## zirconium triselenide (ZrSe3) (No. 11), -1.5% biaxial strain parallel to (001)
rVV10 results
V/N: 24.3 Å3/atom
observed: unstrained ZrSe3 (P21/m): volume = 23.89 Å³/atom (diffraction)